Computed values

monoclinic AlInAsSb (Pm) by PET-MAD-S 1.6 (machine-learned potential) -> volume 28.7 Å³/atom
orthorhombic PbF₂ (P2₁2₁2₁) by GGA-PBEsol -> volume 17.7 Å³/atom [expt.: PbF2 (Fm-3m): volume 17.46 Å³/atom (diffraction)]